Computed values

Within HSE, Cs2KInF4 [Cm] is found to have a volume of 25.8 Å³/atom. ScTeI [#59] was studied in PET-MAD-S 1.6+D3(BJ) (machine-learned potential), where its volume equals 33.4 Å³/atom. Within PET-OMAD-S (machine-learned potential), BaPt2CuAu2 [Cccm] is found to have a volume of 19.4 Å³/atom. Within PET-OMat-S (machine-learned potential), FeV₂ [#164] is found to have a volume of 12.2 Å³/atom. Within TM, Rh2Pt [P-3m1] is found to have a volume of 14.2 Å³/atom. Within PET-OMat-S (machine-learned potential), Al₃Ru₂ [#69] is found to have a volume of 13.8 Å³/atom. Within MS2, ordered Fe₃Si₀.₇₅Ge₀.₂₅ [#221] (remark: doubtful: the cells may be in different spin or electronic states, so their differences needn't come from the stated change) is found to have a volume of 10.7 Å³/atom. Cu2CdSnS4 [C2] was studied in HSE, where its volume equals 21.5 Å³/atom. Within r²SCAN, Al₃PdRh₂Zr₃ [#189] is found to have a volume of 17.3 Å³/atom. Within r²SCAN+SOC, Ru₃TaGe₂ [#123] is found to have a volume of 14.3 Å³/atom. Within r²SCAN+SOC, ScTi2Ru3 [P4/mmm] is found to have a volume of 15.0 Å³/atom. LaPdIn4 [Cmcm] was studied in PET-OMat-S (machine-learned potential), where its volume equals 24.7 Å³/atom. ordered Cs₀.₅Na₂.₅As [#156] was studied in PET-OMAD-S+D3(BJ) (machine-learned potential), where its volume equals 27.4 Å³/atom. Be2SnSiSb4 [I-4] was studied in r²SCAN, where its volume equals 26.5 Å³/atom. CaHF [#216] was studied in TM, where its volume equals 13.3 Å³/atom. CuGaTe2 [Fdd2] was studied in GGA-PBEsol, where its volume equals 26.8 Å³/atom. Within r²SCAN, BiSc₈SbTe₆ [#42] is found to have a volume of 26.1 Å³/atom. Within PET-OMat-S (machine-learned potential), WNbC₂ [#44] is found to have a volume of 11.1 Å³/atom. Within DFT-LDA, TaNaO₃ [#161] is found to have a volume of 11.5 Å³/atom. Experiment gives TaNaO3 (Pnma) a volume of 11.74 Å³/atom (diffraction). TiLu₂MgO₆ [#148] was studied in GGA-PBEsol, where its volume equals 11.4 Å³/atom. ZnMoZrHf [#216] was studied in GGA-PBEsol, where its volume equals 17.9 Å³/atom. Within r²SCAN, Mg2MoWSe8 [P2] is found to have a volume of 23.6 Å³/atom. 1T-TiSe₂ was studied in optPBE-vdW, where its volume equals 22.9 Å³/atom. In the lab, it shows a volume of 21.80 Å³/atom (diffraction). Zn₂Co₃Ge₂ [#166] was studied in GGA-PBEsol, where its volume equals 12.5 Å³/atom. Within GGA-PBEsol, Zn₂BaSb₂ [#129] is found to have a volume of 25.6 Å³/atom. Within SevenNet-0 (machine-learned potential), Cs4RbCuSb2 [R-3m] is found to have a volume of 46.6 Å³/atom. RbSbS₂ [#2] was studied in MACE-MPA-0 (machine-learned potential), where its volume equals 32.2 Å³/atom. In experiments on RbSbS2 (P1), the volume is 29.52 Å³/atom (diffraction). Al₂Ta₃ [#127] was studied in r²SCAN, where its volume equals 16.8 Å³/atom. Na₂RbAsCl₆ [#148] was studied in SevenNet-l3i5+D3(BJ) (machine-learned potential), where its volume equals 30.1 Å³/atom. Within GGA-PBEsol, Pt₂CoRh [#166] is found to have a volume of 13.7 Å³/atom. Within GGA-PBEsol, Cu₆Se₃SCl₄ [#146] is found to have a volume of 21.2 Å³/atom. Within PET-MAD-S 1.6+D3(BJ) (machine-learned potential), Ag₃Rb₂CsAs₂ [#166] is found to have a volume of 29.8 Å³/atom.